First-principles data

1. Bi2GeO5 (space group Cmc21): hybrid DFT (HSE06) calculated minimum direct band gap 3.85 eV; vs lab value: Bi2GeO5 (orthorhombic, Cmc21): optical gap = 3.35 eV (powder, nanostructure, from absorption edge near 370 nm, nanosheet microflowers, UV-vis diffuse reflectance)
2. AuSbSn (space group R3m): DFT (r2SCAN) net magnetic moment μ 0.0 μB/atom
3. CaCd3In4 (space group P4/mmm), wavelength: 532, thickness: 10: PBE, for the best-conducting or the mean polarisation lowest plasmon energy (best-conducting or mean polarization) 9.89 eV
4. antimony(III) oxyfluoride (space group R3): PBE+D3 cell volume per atom 20 Å³ per atom; vs lab value: SbOF (Pnma): volume = 16.62 Å³/atom (diffraction)
5. CaS₂Sn (space group R3̄m): DFT (r2SCAN) calculated density 3.81 g/cm³, energy relative to the most stable decomposition products 94 meV/atom, cohesive energy E_c 4.19 eV atom⁻¹
6. Au₂CaSr (space group Fm3̄m), wavelength: 633, thickness: 10: PBEsol, from the optical spectrum free-carrier plasma energy 6.11 eV
7. BaHoNi₂O₆ (space group P4/mmm): DFT (r2SCAN) cell volume per atom 11 Å³ per atom
8. NaSnZn (space group P4/nmm): DFT-PBE net magnetic moment μ 0.0 μB/atom